Relaxed structures from a DFT study of K on Si's site in Si (Fd-3m); neutral, K relaxed off the site

They can include metastable forms, forms that only their symmetry keeps from distorting, and reference structures, such as a clean host or a free molecule. Many lattices were held, and may come from another functional.

A supercell with the defect (1 K and 63 Si atoms, net moment 1 μB), relaxed in r2SCAN:
64
Lattice="0 0 10.8796 0 -10.8796 0 10.8796 0 0" pbc="T T T"
Si 3.336 -7.53 0.617
Si 8.79 -7.429 0.577
Si 3.442 -2.082 0.58
Si 8.891 -1.975 0.616
Si 6.114 -10.193 0.667
Si 0.674 -4.753 0.667
Si 6.116 -4.755 0.683
K 0.66 -10.176 1.742
Si 4.74 -8.828 2.002
Si 2.038 -6.127 2.003
Si 7.474 -6.113 2.03
Si 4.76 -3.399 2.03
Si 10.188 -3.379 2.002
Si 7.487 -0.678 2.003
Si 9.578 -8.218 2.577
Si 2.623 -1.262 2.553
Si 6.102 -7.482 3.38
Si 3.385 -4.765 3.379
Si 8.842 -4.741 3.38
Si 6.125 -2.024 3.38
Si 3.483 -10.181 3.459
Si 8.739 -10.202 3.461
Si 0.683 -7.378 3.462
Si 0.662 -2.122 3.459
Si 4.751 -6.115 4.737
Si 7.475 -3.391 4.737
Si 2.023 -8.841 4.757
Si 7.412 -8.829 4.807
Si 10.19 -6.051 4.807
Si 2.039 -3.451 4.805
Si 4.812 -0.678 4.805
Si 10.201 -0.663 4.757
Si 0.673 -10.192 6.126
Si 3.394 -7.473 6.103
Si 8.82 -7.459 6.108
Si 6.113 -4.753 6.104
Si 3.406 -2.046 6.109
Si 8.833 -2.034 6.104
Si 6.112 -10.193 6.189
Si 0.674 -4.751 6.189
Si 4.731 -8.83 7.487
Si 10.178 -8.818 7.459
Si 2.038 -6.133 7.486
Si 7.467 -6.106 7.479
Si 4.76 -3.4 7.479
Si 10.19 -3.37 7.488
Si 2.047 -0.687 7.459
Si 7.494 -0.678 7.487
Si 3.37 -10.183 8.825
Si 8.856 -10.203 8.823
Si 0.683 -7.495 8.823
Si 6.095 -7.465 8.833
Si 3.402 -4.77 8.834
Si 8.826 -4.735 8.833
Si 0.663 -2.008 8.825
Si 6.131 -2.041 8.834
Si 1.958 -8.906 10.152
Si 7.46 -8.855 10.157
Si 4.745 -6.122 10.216
Si 10.215 -6.099 10.157
Si 2.012 -3.406 10.158
Si 7.483 -3.384 10.216
Si 4.767 -0.652 10.158
Si 10.267 -0.596 10.153

A supercell with the defect (1 K and 215 Si atoms, net moment 1 μB), relaxed in r2SCAN:
216
Lattice="0 0 16.3194 0 -16.3194 0 16.3194 0 0" pbc="T T T"
Si 3.351 -12.969 0.629
Si 14.215 -12.854 0.605
Si 3.465 -2.104 0.607
Si 14.329 -1.99 0.629
Si 6.127 -15.645 0.676
Si 11.555 -15.634 0.676
Si 8.837 -12.918 0.675
Si 0.675 -10.194 0.676
Si 6.115 -10.206 0.675
Si 11.525 -10.165 0.672
Si 3.402 -7.483 0.675
Si 8.84 -7.48 0.676
Si 14.278 -7.477 0.675
Si 0.686 -4.766 0.676
Si 6.156 -4.795 0.674
Si 11.566 -4.754 0.676
Si 8.844 -2.042 0.675
K 0.685 -15.645 1.683
Si 4.753 -14.276 2.011
Si 10.195 -14.276 2.038
Si 2.043 -11.566 2.013
Si 7.477 -11.56 2.037
Si 12.883 -11.522 2.021
Si 4.76 -8.843 2.037
Si 10.184 -8.824 2.043
Si 15.636 -8.834 2.038
Si 2.044 -6.125 2.039
Si 7.496 -6.136 2.044
Si 12.92 -6.117 2.037
Si 4.798 -3.437 2.021
Si 10.203 -3.399 2.037
Si 15.636 -3.392 2.011
Si 7.486 -0.683 2.039
Si 12.927 -0.682 2.013
Si 15.049 -13.688 2.579
Si 2.637 -1.276 2.587
Si 8.841 -15.639 3.398
Si 6.112 -12.925 3.389
Si 11.554 -12.914 3.394
Si 3.395 -10.207 3.39
Si 8.835 -10.198 3.397
Si 14.274 -10.193 3.394
Si 0.681 -7.48 3.398
Si 6.123 -7.486 3.398
Si 11.558 -7.475 3.397
Si 3.408 -4.767 3.394
Si 8.846 -4.762 3.398
Si 14.285 -4.752 3.389
Si 6.128 -2.047 3.394
Si 11.568 -2.035 3.39
Si 14.19 -15.654 3.473
Si 3.489 -15.623 3.472
Si 0.695 -12.83 3.473
Si 0.664 -2.129 3.472
Si 2.033 -14.285 4.775
Si 7.479 -14.279 4.757
Si 12.862 -14.27 4.815
Si 4.758 -11.561 4.751
Si 10.196 -11.555 4.757
Si 15.63 -11.501 4.815
Si 2.04 -8.84 4.757
Si 7.478 -8.842 4.761
Si 12.916 -8.835 4.758
Si 4.764 -6.124 4.757
Si 10.202 -6.118 4.761
Si 15.64 -6.118 4.757
Si 2.05 -3.458 4.814
Si 7.485 -3.404 4.758
Si 12.922 -3.398 4.751
Si 4.818 -0.689 4.814
Si 10.201 -0.679 4.757
Si 15.646 -0.672 4.775
Si 0.681 -15.639 6.141
Si 3.404 -12.916 6.119
Si 8.835 -12.916 6.115
Si 14.273 -12.913 6.13
Si 6.118 -10.203 6.117
Si 11.558 -10.197 6.116
Si 3.404 -7.485 6.115
Si 8.84 -7.48 6.118
Si 14.277 -7.474 6.115
Si 6.123 -4.762 6.116
Si 11.563 -4.757 6.117
Si 3.408 -2.047 6.129
Si 8.845 -2.043 6.115
Si 14.276 -2.044 6.119
Si 6.164 -15.636 6.159
Si 11.518 -15.642 6.159
Si 0.684 -10.157 6.159
Si 0.678 -4.803 6.159
Si 4.764 -14.28 7.482
Si 10.173 -14.273 7.499
Si 15.633 -14.272 7.488
Si 2.039 -11.555 7.483
Si 7.477 -11.559 7.478
Si 12.912 -11.551 7.486
Si 4.76 -8.842 7.478
Si 10.199 -8.838 7.479
Si 15.633 -8.812 7.499
Si 2.047 -6.146 7.5
Si 7.481 -6.12 7.479
Si 12.92 -6.116 7.478
Si 4.767 -3.406 7.486
Si 10.202 -3.4 7.478
Si 15.641 -3.403 7.482
Si 2.047 -0.687 7.487
Si 7.507 -0.686 7.5
Si 12.915 -0.679 7.483
Si 3.404 -15.639 8.84
Si 14.276 -15.64 8.841
Si 0.681 -12.916 8.841
Si 6.119 -12.917 8.84
Si 11.551 -12.915 8.84
Si 3.403 -10.2 8.84
Si 8.838 -10.199 8.837
Si 14.276 -10.19 8.84
Si 6.121 -7.482 8.837
Si 11.56 -7.478 8.838
Si 3.405 -4.768 8.841
Si 8.842 -4.76 8.837
Si 14.278 -4.759 8.84
Si 0.68 -2.043 8.84
Si 6.129 -2.044 8.841
Si 11.561 -2.043 8.84
Si 8.841 -15.638 8.86
Si 0.68 -7.48 8.86
Si 2.04 -14.279 10.197
Si 7.476 -14.279 10.201
Si 12.911 -14.276 10.193
Si 4.76 -11.559 10.2
Si 10.195 -11.556 10.203
Si 15.636 -11.551 10.194
Si 2.04 -8.842 10.201
Si 7.479 -8.84 10.199
Si 12.916 -8.834 10.203
Si 4.763 -6.124 10.203
Si 10.201 -6.118 10.199
Si 15.639 -6.116 10.201
Si 2.043 -3.407 10.194
Si 7.484 -3.403 10.203
Si 12.919 -3.399 10.2
Si 4.767 -0.682 10.194
Si 10.203 -0.68 10.201
Si 15.64 -0.679 10.197
Si 14.274 -12.914 11.544
Si 3.405 -2.045 11.546
Si 0.68 -15.639 11.555
Si 6.126 -15.641 11.552
Si 11.554 -15.637 11.552
Si 3.4 -12.92 11.557
Si 8.833 -12.918 11.559
Si 0.678 -10.194 11.552
Si 6.119 -10.201 11.559
Si 11.557 -10.196 11.56
Si 3.402 -7.486 11.56
Si 8.84 -7.48 11.557
Si 14.278 -7.473 11.559
Si 0.682 -4.766 11.552
Si 6.124 -4.763 11.56
Si 11.562 -4.758 11.559
Si 8.846 -2.042 11.56
Si 14.281 -2.04 11.557
Si 4.767 -14.286 12.904
Si 10.195 -14.277 12.914
Si 15.63 -14.27 12.899
Si 2.034 -11.553 12.904
Si 7.473 -11.56 12.921
Si 12.918 -11.558 12.914
Si 4.759 -8.846 12.921
Si 10.197 -8.837 12.92
Si 15.638 -8.834 12.914
Si 2.041 -6.123 12.915
Si 7.482 -6.121 12.92
Si 12.921 -6.112 12.922
Si 4.761 -3.4 12.914
Si 10.206 -3.398 12.921
Si 15.646 -3.406 12.904
Si 2.048 -0.688 12.901
Si 7.484 -0.681 12.915
Si 12.913 -0.673 12.904
Si 3.397 -15.632 14.252
Si 8.84 -15.64 14.277
Si 14.284 -15.646 14.251
Si 0.687 -12.924 14.251
Si 6.11 -12.924 14.277
Si 11.555 -12.917 14.272
Si 3.396 -10.209 14.277
Si 8.835 -10.2 14.275
Si 14.277 -10.195 14.272
Si 0.681 -7.48 14.277
Si 6.12 -7.485 14.275
Si 11.56 -7.475 14.275
Si 3.403 -4.764 14.273
Si 8.845 -4.76 14.276
Si 14.285 -4.75 14.278
Si 0.673 -2.036 14.252
Si 6.124 -2.043 14.273
Si 11.57 -2.036 14.277
Si 2.001 -14.317 15.561
Si 7.478 -14.278 15.635
Si 12.91 -14.298 15.612
Si 4.746 -11.572 15.645
Si 10.195 -11.555 15.636
Si 15.659 -11.55 15.612
Si 2.041 -8.841 15.635
Si 7.477 -8.842 15.639
Si 12.915 -8.834 15.635
Si 4.764 -6.124 15.636
Si 10.202 -6.117 15.639
Si 15.639 -6.118 15.635
Si 2.02 -3.408 15.614
Si 7.485 -3.404 15.636
Si 12.933 -3.386 15.645
Si 4.769 -0.659 15.614
Si 10.201 -0.68 15.635
Si 15.677 -0.641 15.56

A supercell with the defect (1 K and 63 Si atoms, net moment 1 μB), relaxed in HSE06 with r2SCAN's correction to the forces for the k-mesh:
64
Lattice="0 0 10.8634 0 -10.8634 0 10.8634 0 0" pbc="T T T"
Si 3.337 -7.53 0.61
Si 8.784 -7.425 0.579
Si 3.443 -2.084 0.582
Si 8.89 -1.977 0.61
Si 6.114 -10.185 0.665
Si 0.681 -4.754 0.665
Si 6.114 -4.754 0.68
K 0.677 -10.177 1.755
Si 4.74 -8.819 1.998
Si 2.044 -6.124 1.998
Si 7.466 -6.107 2.025
Si 4.759 -3.399 2.026
Si 10.178 -3.38 1.998
Si 7.484 -0.685 1.998
Si 9.572 -8.212 2.581
Si 2.637 -1.278 2.57
Si 6.104 -7.479 3.371
Si 3.389 -4.764 3.372
Si 8.838 -4.744 3.371
Si 6.124 -2.029 3.372
Si 3.491 -10.17 3.457
Si 8.735 -10.2 3.457
Si 0.696 -7.375 3.457
Si 0.666 -2.131 3.457
Si 4.752 -6.111 4.73
Si 7.471 -3.392 4.73
Si 2.029 -8.833 4.755
Si 7.407 -8.823 4.799
Si 10.183 -6.047 4.8
Si 2.041 -3.455 4.8
Si 4.815 -0.682 4.8
Si 10.193 -0.669 4.755
Si 0.682 -10.185 6.119
Si 3.4 -7.467 6.095
Si 8.816 -7.457 6.092
Si 6.113 -4.754 6.093
Si 3.41 -2.05 6.094
Si 8.827 -2.04 6.095
Si 6.113 -10.185 6.183
Si 0.681 -4.753 6.183
Si 10.169 -8.809 7.448
Si 2.053 -0.694 7.449
Si 4.731 -8.821 7.48
Si 2.042 -6.131 7.479
Si 7.463 -6.104 7.467
Si 4.759 -3.4 7.468
Si 10.181 -3.371 7.48
Si 7.491 -0.683 7.48
Si 3.372 -10.175 8.811
Si 8.853 -10.194 8.81
Si 0.69 -7.493 8.81
Si 6.097 -7.461 8.82
Si 3.405 -4.769 8.82
Si 8.821 -4.737 8.819
Si 0.671 -2.012 8.812
Si 6.129 -2.045 8.82
Si 1.95 -8.91 10.142
Si 7.456 -8.847 10.144
Si 10.207 -6.096 10.144
Si 2.015 -3.405 10.146
Si 4.765 -0.655 10.146
Si 10.271 -0.588 10.144
Si 4.744 -6.119 10.201
Si 7.479 -3.384 10.201

A supercell with the defect (1 K and 63 Si atoms, net moment 1 μB), relaxed in PBEsol with r2SCAN's correction to the forces for the k-mesh:
64
Lattice="0 0 10.8716 0 -10.8716 0 10.8716 0 0" pbc="T T T"
Si 3.267 -7.599 0.615
Si 8.826 -7.465 0.61
Si 3.423 -2.062 0.574
Si 8.96 -1.906 0.615
Si 6.124 -10.192 0.661
Si 0.681 -4.763 0.661
Si 6.105 -4.745 0.703
K 0.614 -10.125 1.87
Si 4.73 -8.835 1.991
Si 2.033 -6.14 2.007
Si 7.488 -6.127 2.008
Si 4.733 -3.373 2.035
Si 10.196 -3.369 1.991
Si 7.501 -0.672 2.007
Si 2.671 -1.31 2.608
Si 9.445 -8.084 2.764
Si 6.114 -7.488 3.349
Si 8.849 -4.752 3.349
Si 3.392 -4.779 3.364
Si 6.14 -2.032 3.364
Si 3.503 -10.18 3.468
Si 8.739 -10.21 3.476
Si 0.699 -7.378 3.475
Si 0.671 -2.142 3.468
Si 4.763 -6.125 4.718
Si 7.486 -3.402 4.717
Si 2.045 -8.828 4.758
Si 7.396 -8.835 4.795
Si 10.196 -6.035 4.794
Si 2.045 -3.483 4.805
Si 4.843 -0.684 4.804
Si 10.189 -0.684 4.757
Si 0.685 -10.196 6.103
Si 3.413 -7.475 6.098
Si 8.803 -7.442 6.051
Si 6.126 -4.765 6.086
Si 3.441 -2.08 6.064
Si 8.835 -2.052 6.098
Si 6.119 -10.191 6.22
Si 0.681 -4.759 6.221
Si 10.158 -8.797 7.394
Si 2.078 -0.717 7.397
Si 4.731 -8.813 7.503
Si 2.06 -6.148 7.492
Si 7.47 -6.109 7.472
Si 4.775 -3.414 7.468
Si 10.174 -3.37 7.503
Si 7.509 -0.699 7.492
Si 3.38 -10.229 8.794
Si 8.864 -10.161 8.796
Si 0.65 -7.504 8.796
Si 6.106 -7.463 8.842
Si 3.415 -4.781 8.828
Si 8.824 -4.745 8.842
Si 6.142 -2.054 8.828
Si 0.718 -2.019 8.794
Si 1.874 -9.01 10.078
Si 10.37 -0.514 10.077
Si 7.473 -8.838 10.164
Si 4.723 -6.143 10.215
Si 10.198 -6.113 10.164
Si 2.026 -3.418 10.152
Si 7.504 -3.362 10.215
Si 4.779 -0.665 10.152
